Q: What does revTPSS give for MoReS4 [R3m] (pressurized to 3 GPa)?
A: The near-Fermi-level density of states (DOS, window half-width ≈ 0.2 eV) is 0.667 states/eV per atom.

Task: estimate the r²SCAN+rVV10 result for Nb4CN3 [Cmmm].
Answer: near-Fermi-level density of states (DOS, window half-width ≈ 0.2 eV) 0.377 states/eV per atom

Q: What does TPSS give for CoAgO4 [Amm2]?
A: The near-Fermi-level density of states (DOS, window half-width ≈ 0.2 eV) is 0.620 states/eV per atom.

Task: estimate the RPBE result for V3Ni [Pm-3n].
Answer: near-Fermi-level density of states (DOS, window half-width ≈ 0.2 eV) 1.400 states/eV per atom

Task: estimate the r2SCAN result for Sn2CGe [Pmm2] (remark: doubtful).
Answer: near-Fermi-level density of states (DOS, window half-width ≈ 0.2 eV) 0.274 states/eV per atom and average electron speed at the Fermi level 7.948 10⁵ m/s

Q: What does r2SCAN give for TaW2 [I4/mmm]?
A: The near-Fermi-level density of states (DOS, window half-width ≈ 0.2 eV) is 0.410 states/eV per atom and the average electron speed at the Fermi level is 7.321 10⁵ m/s.

Task: estimate the PBE result for a two-dimensional structure of TiSSe (-1.2% in-plane biaxial strain).
Answer: near-Fermi-level density of states (DOS, window half-width ≈ 0.2 eV) 0.258 states/eV per atom, energy difference ΔE with respect to the unstrained lattice 2.939 meV per atom and mean in-plane 2D stress (positive = tensile) -0.993 N/m

Task: estimate the rVV10 result for GaBP2 [P-3m1] (remark: doubtful: it relaxed to a cell whose proportions differ from the given one's by over 8%).
Answer: near-Fermi-level density of states (DOS, window half-width ≈ 0.2 eV) 0.372 states/eV per atom

Q: What does PBE give for Be4CuAl [F-43m]?
A: The near-Fermi-level density of states (DOS, window half-width ≈ 0.2 eV) is 0.139 states/eV per atom.

Q: What does PBE give for PdCr2RuP4 [P-3m1] ((0001) in-plane biaxial strain of +2.4%, no out-of-plane cell relaxation)?
A: The near-Fermi-level density of states (DOS, window half-width ≈ 0.2 eV) is 0.598 states/eV per atom, the energy difference ΔE with respect to the unstrained lattice is 16.25 meV per atom and the average in-plane stress (tensile positive) is 7.688 GPa.

Q: What does r2SCAN give for a two-dimensional structure of tantalum disulfide?
A: The near-Fermi-level density of states (DOS, window half-width ≈ 0.2 eV) is 0.512 states/eV per atom and the average two-dimensional elastic modulus E_2D is 96.70 N/m.

Q: What does LAK give for B2 ruthenium aluminide?
A: The near-Fermi-level density of states (DOS, window half-width ≈ 0.2 eV) is 0.790 states/eV per atom and the average electron speed at the Fermi level is 5.645 10⁵ m/s.

Task: estimate the PBE result for Hf2Zr2N3 [R3m].
Answer: near-Fermi-level density of states (DOS, window half-width ≈ 0.2 eV) 0.653 states/eV per atom

Q: What does revPBE give for bcc tantalum?
A: The near-Fermi-level density of states (DOS, window half-width ≈ 0.2 eV) is 1.368 states/eV per atom and the average electron speed at the Fermi level is 5.775 10⁵ m/s.

Task: estimate the PBE result for LiLaGeP2 [Pmmm] (remark: doubtful).
Answer: near-Fermi-level density of states (DOS, window half-width ≈ 0.2 eV) 0.295 states/eV per atom

Experiment gives unstrained HfC (B1 NaCl, Fm-3m) a C12 of 114 GPa (298 K). Experiment gives unstrained HfC (Fm-3m) a shear modulus of 179 GPa (ceramic, 298 K, self-bonded sintered compact), a C11 of 500 GPa and a C44 of 180 GPa. Experiment gives unstrained HfC (rock salt, Fm-3m) a Young's modulus of 424 GPa.
Task: estimate the PBE result for hafnium carbide [Fm-3m] (in the NbC lattice).
Answer: near-Fermi-level density of states (DOS, window half-width ≈ 0.2 eV) 0.137 states/eV per atom, G_H 235.7 GPa, Young's modulus (Voigt–Reuss–Hill average) 585.3 GPa, elastic stiffness constant C11 818.6 GPa, elastic stiffness constant C12 157.3 GPa and elastic stiffness constant C44 187.4 GPa

Task: estimate the PBE result for niccolite (nickel arsenide) (pressurized to 2.5 GPa).
Answer: near-Fermi-level density of states (DOS, window half-width ≈ 0.2 eV) 0.581 states/eV per atom, average electron speed at the Fermi level 5.372 10⁵ m/s, free-carrier plasma energy averaged over all directions 6.452 eV, Drude plasma frequency for light polarized in the basal plane 6.410 eV, bare c-axis plasma frequency ω_p,c 6.533 eV and (ρλ)_avg over directions 8.264 10⁻¹⁶ Ω m²

Task: estimate the AM05 result for YReRu2Si2 [Cmmm].
Answer: near-Fermi-level density of states (DOS, window half-width ≈ 0.2 eV) 0.826 states/eV per atom

Q: What does PBE give for Fe2Pt3Ni [P2/m]?
A: The near-Fermi-level density of states (DOS, window half-width ≈ 0.2 eV) is 0.958 states/eV per atom, the spin polarisation in the vicinity of the Fermi level is -55.36 % and the highest spin magnetic moment among all atomic sites is 2.998 Bohr magnetons.

Task: estimate the PW91 result for CdSnSb2 [P3m1] (uniaxial strain ∥ [0001]: +2%).
Answer: near-Fermi-level density of states (DOS, window half-width ≈ 0.2 eV) 0.282 states/eV per atom

Task: estimate the PBEsol+D3(BJ) result for ordered CuS0.75Se0.25 [P3m1].
Answer: near-Fermi-level density of states (DOS, window half-width ≈ 0.2 eV) 0.834 states/eV per atom

Q: What does LDA give for KTi2CP [P4mm] (remark: doubtful)?
A: The near-Fermi-level density of states (DOS, window half-width ≈ 0.2 eV) is 0.321 states/eV per atom.

Q: What does vdW-DF-cx give for scandium nitride [Fm-3m] (in the NbN lattice)?
A: The near-Fermi-level density of states (DOS, window half-width ≈ 0.2 eV) is 0.031 states/eV per atom.

Task: estimate the PBEsol result for ordered Ba0.5Ca0.5RuO3 [I-42m] (in the SrCaRu2O6 lattice).
Answer: near-Fermi-level density of states (DOS, window half-width ≈ 0.2 eV) 0.573 states/eV per atom, spin polarisation in the vicinity of the Fermi level -15.16 % and highest spin magnetic moment among all atomic sites 1.060 Bohr magnetons

Task: estimate the PBEsol result for Sn5Ge3 [Cm] (Cm order with 50% unlike pairs).
Answer: near-Fermi-level density of states (DOS, window half-width ≈ 0.2 eV) 0.089 states/eV per atom and ΔE relative to the Cm ordered structure (75% unlike pairs) 14.76 meV per atom

Q: What does r2SCAN give for AgTa2Sb3 [P-4m2]?
A: The near-Fermi-level density of states (DOS, window half-width ≈ 0.2 eV) is 0.489 states/eV per atom.

Task: estimate the BLYP result for RuCo2NiSi4 [R-3m].
Answer: near-Fermi-level density of states (DOS, window half-width ≈ 0.2 eV) 0.397 states/eV per atom

Q: What does PBE give for ordered TaSi0.5Ge0.5 [Pmm2]?
A: The near-Fermi-level density of states (DOS, window half-width ≈ 0.2 eV) is 0.368 states/eV per atom, the average electron speed at the Fermi level is 6.732 10⁵ m/s, the G_H is 53.00 GPa, the Young's modulus (Voigt–Reuss–Hill average) is 144.3 GPa, the Poisson's ratio from the Hill-averaged bulk and shear moduli is 0.361 and the longitudinal acoustic velocity (polycrystalline average) is 4.582 km s⁻¹.

Q: What does LDA give for ordered W0.5Mo0.5N [P3m1] ((10-10) in-plane biaxial strain of +3%, no out-of-plane cell relaxation) (remark: doubtful: the average over energy may be far from the value at the Fermi level itself, and can even change the other way)?
A: The near-Fermi-level density of states (DOS, window half-width ≈ 0.2 eV) is 0.697 states/eV per atom.

Q: What does r2SCAN give for KBi2 [Fd-3m] (remark: doubtful)?
A: The near-Fermi-level density of states (DOS, window half-width ≈ 0.2 eV) is 0.610 states/eV per atom.

Q: What does LDA give for LaSb2As3 [P-6m2] ((10-10) in-plane biaxial strain of +1.5%, no out-of-plane cell relaxation)?
A: The near-Fermi-level density of states (DOS, window half-width ≈ 0.2 eV) is 0.384 states/eV per atom, the energy difference ΔE with respect to the unstrained lattice is 5.510 meV per atom and the average in-plane stress (tensile positive) is 2.310 GPa.

Q: What does LDA+SOC give for ordered Si0.5Ge0.5 [P63/mmc] (pressurized to 2 GPa)?
A: The near-Fermi-level density of states (DOS, window half-width ≈ 0.2 eV) is 0.359 states/eV per atom and the average electron speed at the Fermi level is 11.19 10⁵ m/s.